First-principles data

Calculations on osmium replacing ruthenium in EuRu₂P₂ (No. 139) (1/10 substitution) with HSE06 hybrid DFT (remark: doubtful: it includes the strain energy of another functional's geometry) yield a substitution energy of 0.79 eV. Calculations on a neutral fluorine vacancy defect in RbLiSnF₆ (No. 149) (relative to the pure elements, supercell of 27 atoms) with N12 (remark: doubtful: it includes the strain energy of another functional's geometry) yield a formation energy of 4.76 eV. Calculations on bismuth replacing tin (site 3 of 3) in Sn₃Ge₅Se₃Te₅ (No. 6) (1/6 substitution) with r2SCAN meta-GGA yield a lattice constant a of 9.029 Å, a lattice constant b of 4.186 Å, a lattice constant c of 12.27 Å, a mean distance from the doped site to its 6 nearest neighbours of 3.181 Å and a change in volume per atom of -0.806 %. Calculations on nickel replacing silver in AgAlTe₂ (silver aluminium telluride) (No. 122) (1/8 substitution) with DD-r²SCANH yield a computed widest gap near the Fermi level of 2.257 eV, a computed gap between filled and empty levels of 2.257 eV, a net spin moment of the cell of 1 μB and a largest spin moment on one atom of 0.938 μB. When undoped AgAlTe2 (I-42d) is measured, the band gap is 2.27 eV (300 K, room-temperature measurement quoted from Tell et al.). Calculations on a (100) slab of Y₄Al₂O (with a thickness of about 11 Å, orientation given in the ordered crystal's own axes) with DFT (PBEsol) yield a density of states within about 0.2 eV of the Fermi level of 0.828 states/eV per atom. With HSE06 hybrid DFT, we obtain for nitrogen replacing oxygen (5-fold site) in LaFeO₃ (lanthanum orthoferrite) (No. 62) (1/24 substitution) a net spin moment of the cell of 39 μB and a largest spin moment on one atom of 4.112 μB. Calculations on SrZnOTe (No. 186) with evGW0@r²SCAN yield a computed widest gap near the Fermi level of 3.159 eV and a computed gap between filled and empty levels of 3.159 eV. Calculations on LaMnSbO₆(11-20) surface (No. 149) (5.1 Å thick) with r²SCAN+SOC yield a net magnetic moment of 0.33 μB/atom. Calculations on V₃Cr(010) surface (No. 71) (8.3 Å thick) with r2SCAN meta-GGA yield a density of states within about 0.2 eV of the Fermi level of 1.219 states/eV per atom. With PET-OMAD-S (machine-learned potential), we obtain for antimony replacing palladium (11-fold site) in Pd₂Ge (No. 157) (1/18 substitution) (remark: doubtful: it relaxed to a cell whose proportions differ from the given one's by over 8%) a substitution energy of 1.69 eV. Calculations on a sheet of Sn3Se4 (R-3m) (1 layer) with HSE12s yield a computed band gap of 0.00 eV. Calculations on the (0001) surface of Fe3As (P63/mmc) (4.2 Å film) with HSE06 hybrid DFT yield a computed band gap of 0.00 eV. With HSE12s, we obtain for arsenic replacing phosphorus (site 2 of 5) in InAl₅P₅Sb (No. 8) (1/15 substitution) a computed widest gap near the Fermi level of 1.331 eV and a computed gap between filled and empty levels of 1.331 eV. Calculations on a neutral zirconium interstitial in ZrTi₂N (No. 65) (36-atom host supercell) with HSE06 hybrid DFT yield a density of states within about 0.4 eV of the Fermi level of 0.363 states/eV per atom. Calculations on the (110) surface of MnRhSb (F-43m) (8.5 Å film) with HSE06 hybrid DFT (remark: doubtful: it includes the strain energy of another functional's geometry) yield a surface energy of 1.13 J/m2. Calculations on a neutral silicon vacancy defect (site 1 of 7) in GeSi₇ (No. 12) (germanium-rich, 48 atoms/cell) with PET-MAD-S 1.6 (machine-learned potential) yield a formation energy of 3.89 eV.